First-principles data

With DFT-PBEsol, we obtain for Sn2Ge3Si7 (space group P3m1, #156) a DOS near EF (about ±0.4 eV) of 0.117 states/eV per atom.
Calculations on a thin film exposing the (010) face of AlInN2 (ca. 12 Å thick, in the ordered crystal's own setting, outermost In sites occupied by Y) with DFT (r2SCAN) yield an electron affinity of 1.9 eV.
Calculations on Bi2Sb2S3Te3 (space group Cm, #8) with DFT (LDA) (remark: doubtful: it includes the strain energy of another functional's geometry) yield a formation enthalpy of -0.2 eV per atom.
With HSE06@PBE, we obtain for P substituting for O in LiAlC2O6 (space group R-3) (1 in 24) (remark: doubtful) a theoretical width of the largest electronic gap close to EF of 2.481 eV.
With r2SCAN+D3(BJ), we obtain for a freestanding sheet of MoSSe (space group Cm, #8) (3 monolayers) (remark: doubtful) an ionization potential (IP) of 5.4 eV.
Calculations on the (100) surface of In5P4As (space group I-4m2, #119) (4.2 Å thin film) with DFT (r2SCAN) yield an ionization potential (IP) of 5.5 eV.
With r2SCAN+rVV10, we obtain for a freestanding sheet of 3R-MoS2 (2 monolayers) (remark: doubtful) an ionization potential (IP) of 5.6 eV. In experiments on MoS2 (2H monolayer, P63/mmc), the ionisation energy is 6.02 eV (monolayer, UPS).
With PW91, we obtain for Ru2GaAl (space group P4/mmm) a DOS near EF (about ±0.2 eV) of 0.842 states/eV per atom and a Fermi-surface average of vF of 4.517 10⁵ m/s.
Calculations on the (110) surface of LuReNiAl (space group F-43m) (4.4 Å film) with vdW-DF (remark: doubtful: it includes the strain energy of another functional's geometry) yield a γ_surf of 1.1 J/m^2.
With HSE03, we obtain for a sheet of PtS2 (space group P-3m1) (1 layer) a theoretical Eg of 2.5 eV. Experimentally, PtS2 (1T layered, P-3m1) has a band gap of 1.03 eV (few layers, film, 3.8 nm, 77 K, STS).
Calculations on the neutral N vacancy in Ge3N4 (space group I-43d, #220) (28 atoms per supercell) with DFT-PBEsol (remark: doubtful) yield a total magnetization of the cell of 0.011 μB and a largest single-site spin moment (m_max) of 0.001 μB.
Calculations on the (11-20) surface of ScInN2 (space group R-3m) (9.9 Å film) with PET-OMat-S (machine-learned potential) yield a γ_surf of 1.9 J/m^2.
With DFT-PBEsol, we obtain for Cu substituting for Co (4-fold site) in Co5O8 (space group F-43m) (1 in 10) a total magnetization of the cell of 7.982 μB and a largest single-site spin moment (m_max) of 2.525 μB.
Calculations on the (11-20) surface of CdHgSSe (space group R3m) (8.6 Å film) with PBEsol+D3 yield a theoretical direct band gap of 1.004 eV.
Calculations on InCuSTe (space group R3m, #160) with vdW-DF-cx (remark: doubtful: it includes the strain energy of another functional's geometry) yield a formation enthalpy of -0.3 eV per atom.
With PBE0@PBE, we obtain for substitutional Li on the Na site (site 1 of 2) in Na4KCl5 (space group C2/m, #12) (on 1 of 12 sublattice sites) a theoretical width of the largest electronic gap close to EF of 7.210 eV and a theoretical energy gap between occupied and unoccupied states of 7.210 eV.
With PW91, we obtain for ferroelectric NbLiO3 a cell volume per atom of 11 A^3/atom. When NbLiO3 (R3c) is measured, the volume is 10.62 Å³/atom (300 K, diffraction).
Calculations on the (100) surface of LaAgSb2 (space group P4/nmm) (8.8 Å film) with DFT-PBEsol (remark: doubtful) yield a DOS near EF (about ±0.2 eV) of 0.353 states/eV per atom.
Calculations on Ga2AlAs3 (space group Cm) with DFT-PBEsol yield a formation enthalpy of -0.3 eV per atom.
With DFT (r2SCAN), we obtain for a neutral In self-interstitial in AlIn2P3 (space group P3m1, #156) (24-atom host supercell, chemical potentials taken from the elemental phases) a formation energy E_f of 4.4 eV.
Calculations on the (010) surface of AlIn2Cu3O6 (space group C2/m, #12) (14.4 Å thin film) with DFT-PBE yield a γ_surf of 0.9 J/m^2.
Calculations on the (001) surface of rock-salt TiN (18.9 Å thin film) with MEAM (force field) yield a γ_surf of 1.3 J/m^2.
With DFT-PBE, we obtain for TiHfSi2 (space group P21/m, #11) a DOS near EF (about ±0.2 eV) of 0.289 states/eV per atom.
With DFT-PBE, we obtain for a neutral Al antisite on the Cd site in AlCdTi4C2 (space group P-6m2, #187) (32 atoms per supercell) a DOS near EF (about ±0.4 eV) of 0.506 states/eV per atom.